DFT results

Formula	Space group	Case	Method	Remark	Result	measured
Al2BiLaO6	P42/mcm	-	DFT (PBE)	-	energy of formation -2.64 eV/atom	-
Mo3TaW2	Pm	-	EAM (force field)	-	bulk modulus 271 GPa	-
Ba2O6SnTi	P4mm	-	DFT (PBE)	-	volume 14.0 Å³/atom	-
AgGaOSe	Pmm2	at 2 GPa	PBE+D3(BJ)	-	volume 17.6 Å³/atom	-
Al4Co3Ni	R3	uniaxial strain ∥ [11-20]: -1.5%, transverse dimensions constant	DFT (PBE)	-	mean distance to the nearest neighbour 2.383 Å; shortest distance from Co to its first shell of neighbours 2.368 Å; longest distance from Co to its first shell of neighbours 2.884 Å	-
AlGa3P4	P-43m	-1.5% biaxial strain in the (001) plane	DFT (PBEsol)	-	volume 19.9 Å³/atom	-
rock-salt lithium chloride	Fm-3m	(001) in-plane biaxial strain of +2%	CHGNet 0.3.0 (machine-learned potential)	-	volume 17.4 Å³/atom	unstrained LiCl (Fm-3m): volume = 17.00 Å³/atom (diffraction)
CdSiNSb	P3m1	+0.75% uniaxial strain along [1-100]	DFT (PBE)	-	mean transverse strain -0.181 %	-
Ba2GaO6Ta	P4/mmm	-	MACE-MPA-0 (machine-learned potential)	-	energy of formation -2.82 eV/atom	-
S2SeSn3	P-3m1	-	r2SCAN meta-GGA	-	volume 25.3 Å³/atom	-
MgGeO2	Cmc21	-	HSE06@PBE	-	computed smallest direct gap 3.415 eV	-
tantalum(V) oxide (Ta2O5)	Pmmn	-0.75% uniaxial strain parallel to [010]	HSE06@PBE	-	computed band gap 4.18 eV	unstrained Ta2O5 (phase not stated): band gap = 3.9 eV
SrBaTi2O6	P4/mmm	+2% biaxial strain in the (001) plane	r²SCAN+D3(BJ)	-	volume 12.6 Å³/atom	-
Br2InN2Nb	-	freestanding sheet	DFT (PBE)	doubtful	electron affinity 4.66 eV	-
Cu	Fm-3m	+0.8% uniaxial strain along [111]	DFT-LDA	-	lattice constant a 3.528 Å; density 9.611 g/cm³; mean distance to the nearest neighbour 2.486 Å; shortest distance from Cu to its first shell of neighbours 2.486 Å; longest distance from Cu to its first shell of neighbours 2.503 Å; mean transverse strain -0.234 %	unstrained Cu (cubic, Fm-3m): a = 3.61 Å; unstrained Cu (fcc, Fm-3m): density = 8.9 g/cm³ (298 K)
beta-GaSe	P63/mmc	+2% biaxial strain in the (0001) plane, other dimensions held	HSE06@PBE	-	computed smallest direct gap 1.160 eV	unstrained GaSe (P63/mmc): smallest direct gap = 1.97 eV (powder, diffuse reflectance)
CoOs	Pm-3m	-	DFT-LDA	-	density of states within about 0.2 eV of the Fermi level 1.733 states/eV per atom; mean Fermi velocity 2.961 10⁵ m/s; spin polarisation near the Fermi level -59.83 %; largest spin moment on one atom 1.094 μB	-
Al5CuPt2	Pm	(010) in-plane biaxial strain of +3%	PET-OMAD-S (machine-learned potential)	-	volume 15.0 Å³/atom	-
alpha-cristobalite germanium oxide	P41212	-	HSEsol	-	computed band gap 5.26 eV	GeO2 (rutile, P42/mnm): band gap = 4.68 eV (10 K, optical absorption)
O5SnW	I4mm	-	r2SCAN meta-GGA	-	mean electron mass 1.34 m_e	-
CuIrNiRu	F-43m	-	PET-OMat-S (machine-learned potential)	-	volume 13.1 Å³/atom	-
BaCaO6Sn2	Pm	-	revPBE	-	computed smallest direct gap 1.212 eV	-
hexagonal-diamond germanium	-	+2.4% uniaxial strain parallel to [11-20]	Tersoff (force field)	-	lowest optical phonon at the zone centre (negative if imaginary) 107.9 cm⁻¹	-
C4TaZr3	Pm-3m	-	DFT-LDA	doubtful: it includes the strain energy of another functional's geometry	energy of formation -0.89 eV/atom	-
AuLiS2	C2/c	-	r2SCAN meta-GGA	-	computed band gap 0.51 eV	-
bismuth oxyselenide (Bi2O2Se)	I4/mmm	+4.5% uniaxial strain parallel to [001]	MACE-MPA-0+D3(BJ) (machine-learned potential)	-	lowest optical phonon at the zone centre (negative if imaginary) 50.98 cm⁻¹	-
ordered Zr0.2Ti0.8N	R-3m	(10-10) in-plane biaxial strain of -0.8%	DFT (PBE)	-	volume 10.0 Å³/atom	-
Al4CoNi2Pt	P4/mmm	same cell size and shape as Ru2CoPtAl4	r2SCAN meta-GGA	-	mean distance to the nearest neighbour 2.545 Å; mean distance from the Ni site to its 14 nearest neighbours 2.724 Å	-
GeS2Se2Sn	-	freestanding sheet, uniaxial ε = -1.2% along the shortest lattice translation	DFT-LDA	doubtful: the gap is so narrow that the bands may be inverted	hole mass (harmonic mean over directions) 0.411 m_e	-
iron(III) antimonate (FeSbO4)	Cmmm	uniaxial strain ∥ [010]: +2.4%, transverse dimensions constant	r2SCAN meta-GGA	-	net moment 0.00 μB/atom	-
Cl2IRb3	P-6m2	same cell size and shape as K3Cl2I	DFT-LDA	without LO-TO splitting	top optical phonon 197 cm-1	-
nickel disilicide (NiSi2)	Fm-3m	-2.25% uniaxial strain parallel to [110]	DFT (PBEsol)	-	lowest optical phonon at the zone centre (negative if imaginary) 310.5 cm⁻¹	-